First-principles data

With DFT (r2SCAN), we obtain for CuNi3O4 in Pm-3m a theoretical band gap of 0.00 eV.
Calculations on CoZnSe2 in I-42d, No. 122 with r²SCAN+rVV10 yield a theoretical band gap of 1.26 eV.
With DFT (r2SCAN), we obtain for Np12Ir7 in R-3 a theoretical band gap of 0.00 eV.
With DD-r²SCANH with spin-orbit coupling, we obtain for HfSr2O4 in Cmce, No. 64 a theoretical band gap of 6.74 eV.
With DD-r²SCANH with spin-orbit coupling, we obtain for ilmenite-type magnesium metagermanate in R-3, No. 148 a theoretical band gap of 7.60 eV. In experiments on MgGeO3 (Pbca), the optical gap is 5.68 eV (polycrystal, 295 K, diffuse reflectance).
Calculations on TiScLiO4 in Cmcm, No. 63 with hybrid DFT (HSE06) yield a theoretical band gap of 5.06 eV.
Calculations on LiMn(O2)(PO4) in P42/m with hybrid DFT (HSE06) yield a theoretical band gap of 2.38 eV.
Calculations on indium antimonide (InSb) in Pa-3, No. 205 with DFT-PBEsol yield a theoretical band gap of 0.00 eV. As measured, InSb (sphalerite, F-43m) has a band gap of 0.18 eV (at Γ).
Calculations on NiRb2As2 in Cmcm, No. 63 with HSE06 with spin-orbit coupling yield a theoretical band gap of 1.55 eV.
With PBE+U, we obtain for manganese metavanadate (MnV2O6) in C2/m, No. 12 a theoretical band gap of 2.02 eV.
With DFT (r2SCAN), we obtain for ScTmS3 in R32, No. 155 (remark: 4f levels left out) a theoretical band gap of 2.32 eV.
Calculations on MoNICl2 in P-1 with an optimally tuned hybrid with spin-orbit coupling yield a theoretical band gap of 1.91 eV.